## ordered Cd0.5Hg0.5Se0.5Te0.5 (R3m)
CHGNet 0.3.0 (machine-learned potential) results
volume: 33.2 Å³/atom

## ordered Ge0.9Si0.1 (R3m)
GFN1-xTB (tight binding) results
volume: 24.1 Å³/atom

## gamma-copper(I) iodide (F-43m)
DFT-PBEsol results
volume: 26.2 Å³/atom
experiment: volume = 27.74 Å³/atom (diffraction)

## calcium aluminum tin oxide (CaAl2SnO6) (R32), at p = 5 GPa
rigid-ion Morse (force field) results
volume: 9.8 Å³/atom